## Bi5SbTe9 (Cm)
PBE+D3(BJ) results
ΔHf: -0.21 eV/atom

## K12C2TeSe (P2/m)
MACE-MPA-0 (machine-learned potential) results
ΔHf: 0.16 eV/atom

## tetragonal perovskite SrHfO3
WC results
remark: doubtful: it includes the strain energy of another functional's geometry
ΔHf: -3.41 eV/atom
measured: SrHfO3 (monoclinic): formation enthalpy = -1783.6 kJ/mol (298 K)

## 3R-MoSe2 (R3m), 2D sheet, 1 layer
r²SCAN+rVV10 results
remark: doubtful: it includes the strain energy of another functional's geometry
ΔHf: -0.68 eV/atom

## Al6PSb5 (Pm)
RPBE results
remark: doubtful: it includes the strain energy of another functional's geometry
ΔHf: -0.23 eV/atom

## LiB2C4 (Amm2)
RPBE results
remark: doubtful: it includes the strain energy of another functional's geometry
ΔHf: -0.11 eV/atom

## antimonselite (Sb2Se3)
r²SCAN+D4 results
remark: doubtful: it includes the strain energy of another functional's geometry
ΔHf: -0.28 eV/atom
measured: formation enthalpy = -128 kJ/mol (at 298.15 K, by direct synthesis calorimetry)

## IrPtGeSi (Pm)
DFT-PBEsol results
remark: doubtful: it includes the strain energy of another functional's geometry
ΔHf: -0.62 eV/atom

## monoclinic AlGaO3
PBEsol+D3(BJ) results
remark: doubtful: it includes the strain energy of another functional's geometry
ΔHf: -2.49 eV/atom

## ordered CdS0.5Te0.5 (Pmn2_1)
DFT-r2SCAN results
ΔHf: -0.65 eV/atom

## Sb2SSeTe (R3m), 2D sheet, 1 layer
PBE+D3(BJ) results
ΔHf: -0.13 eV/atom

## α-Bi2Pd
SevenNet-l3i5 (machine-learned potential) results
ΔHf: -0.24 eV/atom

## SnCSi10 (Cm)
DFT-r2SCAN results
ΔHf: 0.21 eV/atom

## Mn3Ir (P6_3/mmc)
PET-OMat-S (machine-learned potential) results
ΔHf: -0.21 eV/atom

## Hf2CN (P4/mmm)
DFT-PBE results
ΔHf: -1.45 eV/atom

## ordered Sn0.5Si0.5O2 (C222_1)
SevenNet-l3i5+D3(BJ) (machine-learned potential) results
ΔHf: -2.06 eV/atom

## MoSeTe (P-3m1), 2D sheet, 1 layer
PET-MAD-S 1.6 (machine-learned potential) results
remark: doubtful: it includes the strain energy of another functional's geometry
ΔHf: -0.48 eV/atom

## pyrite-type RuO2
SevenNet-0 (machine-learned potential) results
ΔHf: -0.96 eV/atom
measured: RuO2 (P42/mnm): formation enthalpy = -72 kcal/mol (298 K)

## In2Ga2PSb3 (Amm2)
DFT-PBEsol results
ΔHf: -0.09 eV/atom

## FeSe (P4/nmm), 2D sheet, 1 layer
DFT-PBE results
remark: doubtful: it includes the strain energy of another functional's geometry
ΔHf: -0.25 eV/atom

## Cs2Rb2Au7Sn2 (R3m)
DFT-r2SCAN results
ΔHf: -0.41 eV/atom

## Pb2Sn2S3Se3 (C2/m), 2D sheet, 1 layer
rVV10 results
remark: doubtful: it includes the strain energy of another functional's geometry
ΔHf: -0.30 eV/atom

## Ga4AlP2As3 (R3m)
DFT (LDA) results
ΔHf: -0.39 eV/atom

## NbW2S6 (Cm)
r²SCAN+D3(BJ) results
ΔHf: -1.09 eV/atom

## delta′-Ti2N (I4_1/amd)
DFT-PBEsol results
ΔHf: -1.45 eV/atom
measured: Ti2N (P42/mnm): formation enthalpy = -397.4 kJ/mol (handbook value quoted as experimental)

## Cu2MnNiAs2 (P2_1/m)
revTPSS results
remark: doubtful: it includes the strain energy of another functional's geometry
ΔHf: -0.05 eV/atom

## CaPd5 (P6/mmm)
PET-OMat-S (machine-learned potential) results
ΔHf: -0.37 eV/atom

## CoNiGeSi (Pmc2_1)
DFT-r2SCAN results
ΔHf: -0.29 eV/atom

## MgPb4SnSe5S (Pm)
DFT (LDA) results
ΔHf: -0.69 eV/atom

## NbWMoS6 (Cm)
PET-OMat-S (machine-learned potential) results
remark: doubtful: it includes the strain energy of another functional's geometry
ΔHf: -0.89 eV/atom

## HfZr2TiS6O2 (C2)
DFT-r2SCAN results
remark: doubtful: it includes the strain energy of another functional's geometry
ΔHf: -1.90 eV/atom

## WSiGe (Pmmn)
DFT-PBEsol results
ΔHf: -0.23 eV/atom